DFT results

Q: What does HSEsol give for BaEuAg2Cu2Ge4 (C222)?
A: The net spin moment is 0.70 μ_B/atom.

Task: estimate the DFT-HSE06 result for BAl3AsSb3 (P3m1) (remark: doubtful: it includes the strain energy of another functional's geometry).
Answer: ΔE_f 0.09 eV atom⁻¹

Q: What does DFT-r2SCAN give for Ba2AgAl (R3m)?
A: The average volume per atom is 43.3 Å³ per atom.

Q: What does HSE12s give for C2N2S3 (Pnma) (at 4 GPa)?
A: The CBM effective mass is 0.73 mₑ.

Task: estimate the DFT-HSE06 result for Ag2MnF6 (C2/m).
Answer: net spin moment 0.33 μ_B/atom

Task: estimate the DFT-HSE06 result for GdCoPbSi2 (Fmm2).
Answer: net spin moment 1.40 μ_B/atom

Q: What does DFT-r2SCAN give for Sn4SiCGe4 (P1) ((001) in-plane biaxial strain of +1%)?
A: The unit-cell parameter a is 5.843 angstrom, the cell parameter along the b axis is 7.059 angstrom, the lattice constant c is 7.042 angstrom, the calculated density is 5.516 g cm⁻³, the mean NN distance is 2.317 angstrom and the minimum distance from Ge to its nearest neighbors is 2.427 angstrom.

Task: estimate the optPBE-vdW result for SrCrO2 (P4/mmm).
Answer: average volume per atom 13.8 Å³ per atom

Q: What does DFT-r2SCAN give for BaSrTl2I6 (R3) (+1.5% uniaxial strain along [0001])?
A: The average volume per atom is 50.5 Å³ per atom.

Task: estimate the DFT (LDA) result for USiS (P4/nmm) ((001) in-plane biaxial strain of +0.8%).
Answer: average volume per atom 17.9 Å³ per atom
Experimentally, unstrained USiS (P4/nmm) has a volume of 19.59 Å³/atom (diffraction).

Task: estimate the DFT-PBEsol result for ilmenite-type MgSiO3 (-1.5% strain applied along the [1-100] axis).
Answer: strain-induced change in total energy 2.436 meV atom⁻¹ and longitudinal stress in uniaxial tension (+) or compression (−) -5.633 GPa

Task: estimate the PET-OMat-S (machine-learned potential) result for Ag2HgGeSeTe3 (P1).
Answer: average volume per atom 31.8 Å³ per atom

Q: What does DFT-HSE06 give for LaCe2Sn3Bi6 (C2/m)?
A: The calculated E_gap is 0.00 eV.

Q: What does PET-OMat-S (machine-learned potential) give for ScRh2CuB (P4/mmm)?
A: The ΔE_f is -0.57 eV atom⁻¹.

Q: What does DFT-r2SCAN give for CuZnAlSe3 (Cm)?
A: The hole conductivity effective mass (directional harmonic mean) is 0.337 mₑ.

Q: What does DFT-HSE06 give for CoNiAgCu (Pmm2) (+1% strain applied along the [001] axis)?
A: The mean density of states in a window of roughly ±0.2 eV centred on E_F is 0.309 states/eV per atom, the spin polarization near the Fermi level is -33.78 % and the maximum atom-resolved spin moment is 2.185 Bohr magnetons.

Task: estimate the DFT (LDA) result for C2H12F6N2Si (C2/c) (external pressure of 3 GPa).
Answer: calculated smallest valence-to-conduction band gap at the same k-point 7.098 eV

Task: estimate the DFT-PBEsol result for Ba2MnAl2O6 (R-3m).
Answer: net spin moment 0.45 μ_B/atom

Q: What does DFT-r2SCAN give for AgLiWO4 (C2) (C2 atomic arrangement)?
A: The energy relative to the I-4 ordering is 292.2 meV atom⁻¹.

Task: estimate the RPA@r2SCAN result for RhGe2 (Fm-3m).
Answer: ΔE_f -0.23 eV atom⁻¹

Q: What does DFT-r2SCAN give for Ti5VAlC3 (R3m) (-1% strain applied along the [0001] axis)?
A: The mean density of states in a window of roughly ±0.2 eV centred on E_F is 0.537 states/eV per atom, the spin polarization near the Fermi level is 48.37 % and the maximum atom-resolved spin moment is 1.335 Bohr magnetons.

Q: What does DFT-PBEsol give for Sc3As2Se (P6_3/mmc)?
A: The ΔE_f is -1.55 eV atom⁻¹.

Task: estimate the DFT-PBEsol result for YFeB (P4/nmm) ((001) in-plane biaxial strain of +1%).
Answer: strain-induced change in total energy 1.323 meV atom⁻¹ and direction-averaged in-plane stress σ_ip (positive for tension) 1.325 GPa

Q: What does DFT-r2SCAN give for W3AlN4 (Fmm2)?
A: The calculated E_gap is 0.00 eV.

Q: What does DFT-PBEsol give for Li2CdSiS2Te2 (C2)?
A: The CBM effective mass is 0.20 mₑ.

Task: estimate the PBE0 result for Rb2InAsBr6 (R-3).
Answer: calculated E_gap 1.77 eV

Task: estimate the r2SCAN+D3(BJ) result for RbCaCO3F (P-6m2).
Answer: calculated E_gap 4.96 eV

Task: estimate the DFT-r2SCAN result for Cs4RbAuO2Se (P4/mmm).
Answer: unit-cell parameter a 5.924 angstrom, lattice constant c 9.410 angstrom, calculated density 4.652 g cm⁻³ and mean NN distance 2.716 angstrom

Q: What does DFT (LDA) give for C4H6As10 (P2_1/c) (external pressure of 2 GPa)?
A: The mean density of states in a window of roughly ±0.4 eV centred on E_F is 0.108 states/eV per atom.

Q: What does MS2 give for BaAu2Al2 (I4/mmm) (at 0.5 GPa)?
A: The average volume per atom is 22.8 Å³ per atom.

Q: What does DFT-HSE06 give for Ga3In4As4Sb3 (R3m)?
A: The calculated smallest valence-to-conduction band gap at the same k-point is 0.412 eV.

Task: estimate the r2SCAN0 result for Ba2SrWO6 (C2/m) (+0.75% biaxial strain in the (010) plane).
Answer: calculated E_gap 5.34 eV